First-principles data

| Crystal | Space group | Case | Functional | Remark | Result | observed |
|---|---|---|---|---|---|---|
| tetragonal V4TiSi3 | I4/mcm | - | r²SCAN | - | unit-cell edge length a 9.508 Å; unit-cell edge length c 4.685 Å; theoretical density 5.268 g/cc; average distance from each atom to its closest neighbor 2.456 Å; shortest Si–X distance (X in the first shell) 2.343 Å; maximum first-shell bond length around silicon 2.728 Å | - |
| trigonal In2GaB3Sb6 | P3m1 | - | PBEsol | - | ΔH_f 0.39 eV per atom | - |
| monoclinic Cd3SSe2 | Cm | -1.5% uniaxial strain along [001], other dimensions held | PBEsol | - | computed band-gap energy 0.68 eV | - |
| monoclinic V2NiO6 | C2/m | - | PBEsol | - | theoretical density 3.864 g/cc; average distance from each atom to its closest neighbor 1.723 Å; unit-cell edge length a 9.601 Å; unit-cell parameter b 3.241 Å; unit-cell edge length c 7.090 Å; ∠(a, c) of the conventional cell 91.89 degrees | - |
| BaPbZr2O6 | I4mm | +0.8% biaxial strain in the (001) plane | PBEsol | - | strain-induced change in total energy 1.396 meV per atom; half-trace of the in-plane stress tensor (compression negative) 2.223 GPa | - |
| rhombohedral Ti3Lu4O12 | R-3 | -3% biaxial strain in the (0001) plane | PBEsol | doubtful | m_h* (harmonic average over directions) 1.699 m0 | - |
| tetragonal Sn2CGe | P-4m2 | at 2 GPa | PBEsol | - | lowest zone-center optical phonon frequency (negative if imaginary) 65.11 cm-1 | - |
| NbTe2 | R3m | on the lattice of MoTe2 | RPBE | - | D(E) averaged from about 0.2 eV below to about 0.2 eV above E_F 1.082 states/eV per atom; Fermi velocity averaged over the Fermi surface 2.056 10⁵ m/s | - |
| GeS | - | two-dimensional (2D) nanosheet, +1.5% biaxial strain in its plane | SevenNet-0 (machine-learned potential) | - | lowest zone-center optical phonon frequency (negative if imaginary) 58.76 cm-1 | - |
| orthorhombic PtTi2Ba4O10 | Cmce | +1% uniaxial strain along [010] | PBEsol | doubtful | effective mass of electrons 1.60 m0 | - |
| Fe2RhCo | P4/mmm | +3.38% shear strain between [100] and [001] | PBEsol | - | D(E) averaged from about 0.2 eV below to about 0.2 eV above E_F 0.817 states/eV per atom; Fermi velocity averaged over the Fermi surface 2.894 10⁵ m/s; degree of spin polarisation around E_F -63.73 %; largest local magnetic moment (spin contribution) 2.903 Bohr magnetons; strain-induced change in total energy 5.888 meV per atom; τ_shear 4.620 GPa | - |
| Sr2SnTiO6 | Pmm2 | - | LDA | doubtful: it includes the strain energy of another functional's geometry | ΔH_f -3.07 eV per atom | - |
| TiTe2 | - | two-dimensional (2D) nanosheet | PBEsol | - | work function φ 4.82 eV | - |
| orthorhombic Ti2LaNaO6 | Amm2 | - | PBEsol | doubtful | m_h* (harmonic average over directions) 1.216 m0 | - |
| Ge2S3Se | Imm2 | - | PBEsol | - | ΔH_f -0.25 eV per atom | - |
| monoclinic Al3InZn2O8 | Cm | -4.5% biaxial strain in the (010) plane | PBE | - | average volume per atom 10.3 Å³/atom | - |
| L12 NbZn3 | Pm-3m | - | PET-OMat-S (machine-learned potential) | - | bulk modulus B_0 124 GPa | - |
| orthorhombic Ba2OI2 | Cmmm | - | PBE | - | average volume per atom 36.5 Å³/atom | - |
| orthorhombic ordered AlP0.25As0.75 | Pmm2 | - | GFN1-xTB (tight binding) | - | bulk modulus B_0 69 GPa | - |
| rhombohedral GeSi13 | R3 | - | PBEsol | - | computed band-gap energy 0.46 eV | - |
| rock-salt ScN | Fm-3m | +3% biaxial strain in the (111) plane, other dimensions held | PBE | - | average distance from each atom to its closest neighbor 2.304 Å; shortest N–X distance (X in the first shell) 2.304 Å; maximum first-shell bond length around nitrogen 2.304 Å | - |
| trigonal ordered In0.5Ga0.5Sb | P3m1 | +2% uniaxial strain along [11-20], other dimensions held | PBEsol | - | strain-induced change in total energy 2.921 meV per atom; axial stress under uniaxial loading (tensile positive) 1.518 GPa | - |
| orthorhombic Ru2SrBaO6 | Amm2 | +0.5% uniaxial strain along [001] | MACE-MPA-0 (machine-learned potential) | - | average volume per atom 13.2 Å³/atom | - |
| InBNP | P3m1 | - | PBE | - | lowest zone-center optical phonon frequency (negative if imaginary) 129.5 cm-1 | - |
| trigonal ordered Sn0.375Si0.125Ge0.5 | P3m1 | - | PBEsol+D3(BJ) | doubtful: it includes the strain energy of another functional's geometry | ΔH_f 0.07 eV per atom | - |
| tetragonal RuZrSr2O6 | I4/m | - | PW91 | - | N(E_F) 0.289 states/eV per atom; degree of spin polarisation around E_F -99.99 %; largest local magnetic moment (spin contribution) 1.399 Bohr magnetons | - |
| tetragonal Al2Hf3Ba3C2 | P-4m2 | - | r²SCAN | doubtful: it includes the strain energy of another functional's geometry | ΔH_f 0.22 eV per atom | - |
| cubic AlLaO3 | - | -1.5% biaxial strain in the (110) plane | SCAN | - | average volume per atom 10.6 Å³/atom | unstrained AlLaO3 (Pm-3m): volume = 11.11 Å³/atom (diffraction) |
| trigonal ordered In0.5Ga0.5Se | P-3m1 | - | PBE+D3(BJ) | - | ΔH_f -0.49 eV per atom | - |
| cubic AlCu2Zr | Fm-3m | on the lattice of ZrCu2Cd | WC | - | D(E) averaged from about 0.2 eV below to about 0.2 eV above E_F 0.334 states/eV per atom; Fermi velocity averaged over the Fermi surface 6.887 10⁵ m/s | - |
| rhombohedral Co3RuGeSi3 | R3 | -0.75% biaxial strain in the (0001) plane | PBEsol | - | D(E) averaged from about 0.2 eV below to about 0.2 eV above E_F 0.602 states/eV per atom; degree of spin polarisation around E_F -35.91 %; largest local magnetic moment (spin contribution) 0.280 Bohr magnetons; strain-induced change in total energy 1.456 meV per atom | - |
| orthorhombic V2Nb3CN4 | Amm2 | +1.5% biaxial strain in the (010) plane | r²SCAN | - | average volume per atom 10.3 Å³/atom | - |